Computed values

Crystal	Symmetry	Theory	Polycrystalline transverse sound velocity [km/s]	Elastic-constant Debye temperature T_D [K]	experiment
Ru3RhAl4	Im-3m	PET-MAD-S 1.6 (machine-learned potential)	3.772	527.5	-
In2AlGaO6	R3	SevenNet-0 (machine-learned potential)	3.271	488.9	-
Hg2ZnTe2S	Cm	PET-MAD-S 1.6 (machine-learned potential)	1.554	167.8	-
In2Al2As3Sb	Amm2	DFT (PBEsol)	2.462	272.6	-
MgZnCd4O6	Cm	SevenNet-0 (machine-learned potential)	2.058	278.8	-
Sc2AlInO6	R3	MACE-MPA-0 (machine-learned potential)	4.193	619.1	-
Cd2Zn2SSe3	Pm	DFT (PBEsol)	1.970	227.3	-
YInAl6O12	P1	MACE-MPA-0 (machine-learned potential)	4.080	608.6	-
AlGa2Nb3N8	Pm	SevenNet-l3i5 (machine-learned potential)	2.603	356.9	-
Na4MnNiCl8	P2/m	PET-OMat-S (machine-learned potential)	2.180	257.1	-
Al2PAs	Cm	GFN1-xTB (tight binding)	3.271	391.1	-
FeCoPd4	Cm	EAM (force field)	2.179	305.2	-
CuAgAl2S4	I-4	DFT-LDA	2.656	333.4	-
Na4Br3F	Pm-3m	vdW-DF-cx	2.194	249.6	-
Rh2SbSe8	P-1	DFT (PBE)	2.103	246.2	-
Cd2AsP3	C2	PET-OMat-S+D3(BJ) (machine-learned potential)	2.130	250.3	-
MgCdSnGeO6	R3	DFT (PBEsol)	3.687	551.0	-
Si3C5	P-43m	MEAM (force field)	6.910	1108	-
Ag6AsPS8	Pm	MACE-MPA-0 (machine-learned potential)	1.635	193.6	-
K6Au2Si5Ge3	Pm	PET-MAD-S 1.6 (machine-learned potential)	1.765	190.0	-
SnSi2S5O	P1	MACE-MPA-0 (machine-learned potential)	2.390	277.5	-
CdMgHg2STe3	Pm	MACE-MPA-0 (machine-learned potential)	1.531	158.3	-
Si4SnGe3	P-43m	DFT (PBEsol)	3.496	407.5	-
Si5C3Ge2	C2	DFT (PBEsol)	5.260	719.4	-
ReMoSbS2	Pm	MACE-MPA-0 (machine-learned potential)	2.443	303.3	-
ScInGaN3	P21/m	DFT (PBE)	3.814	560.8	-
CdInGaSe4	I-4	DFT (PBE)	1.797	194.7	-
Mg2SnGeO6	R3	MACE-MPA-0 (machine-learned potential)	4.060	608.4	-
La3SeS2	Immm	PET-OMAD-S (machine-learned potential)	1.853	210.7	-
In2HfSiO7	Cm	MACE-MPA-0+D3(BJ) (machine-learned potential)	2.605	363.1	-
HfTaNbTiO8	Cmm2	SevenNet-l3i5 (machine-learned potential)	3.230	470.0	-
MgSiO3	C2/m	DFT (PBE)	4.961	750.8	MgSiO3 (Pbca): Debye temperature 732 K (single crystal, from elastic constants, mean sound speed from measured single-crystal elastic constants); MgSiO3 (Pnma): transverse speed of sound 6.49 km/s (polycrystal, Brillouin scattering)